Computed values

GW (G0W0@PBE) gives naquite (FeSi) (under biaxial strain of +2% in the (111) plane) (remark: doubtful: the step to a band edge, which was taken from another method's bands, may not hold here) a calculated smallest direct gap of 0.282 eV. As measured, unstrained FeSi (cubic FeSi (B20), P213) has a smallest direct gap of 0.07 eV (single crystal, 7 K, spectroscopic ellipsometry). PBE+D3(BJ)-ATM gives YScSi2O7 in C2 (-1% axial strain in the [100] direction) a calculated smallest direct gap of 4.941 eV. GLLB-SC predicts that tetragonal BaTiO3 in P4mm (+1.5% biaxial strain in the (001) plane, other dimensions held) has a calculated smallest direct gap of 4.011 eV. Experimentally, unstrained BaTiO3 (tetragonal, P4mm) has a smallest direct gap of 3.13 eV (single crystal, 298 K, from k^2 extrapolation, optical absorption edge). GGA-PBE gives BaSr2Ti3O9 in Cmmm a calculated smallest direct gap of 1.998 eV.